Within BEEF-vdW, hexagonal TiO2 (P63/mmc) is found to have an average electron effective mass of 1.04 m_e. In experiments on TiO2 (anatase, I41/amd), the electron mass is 1 m_e (smallest effective mass, slightly oxygen-deficient).
hexagonal HfAu2Al(10-10) (P63/mmc) (3.8 Å thick) was studied in r2SCAN, where its γ_surf equals 1.81 J m-2.
The (100) surface of EuGa4 (I4/mmm) (8.6 Å film) was studied in PBEsol, where its mean nearest-neighbour (NN) spacing equals 2.699 Å, its film thickness (nucleus to nucleus) equals 6.942 Å and its closest atom–atom distance equals 2.503 Å.
tetragonal FeNbGe2(100) (P4/nmm) (3.6 Å thick) was studied in r2SCAN (remark: doubtful), where its E_vac − E_F equals 4.23 eV.
tetragonal TiV4Pt5 (P4/mmm) was studied in r2SCAN+D3(BJ) (remark: doubtful: it includes the strain energy of another functional's geometry), where its E_f equals -0.68 eV atom⁻¹.
The neutral Cs vacancy (VCs) in tetragonal Cs2PdI2Br4 (I4/mmm) (36-atom host supercell, chemical potentials taken from the elemental phases) was studied in GAM (remark: doubtful: it includes the strain energy of another functional's geometry), where its formation energy E_f equals 3.81 eV.
orthorhombic TaWMo4RuIr (Pmm2) was studied in LDA, where its volume per atom equals 15.1 Å³/atom.
Within HSE06, monoclinic BaBiO3 (C2/m) is found to have a volume per atom of 16.4 Å³/atom. In the lab, it shows a volume of 16.42 Å³/atom (diffraction).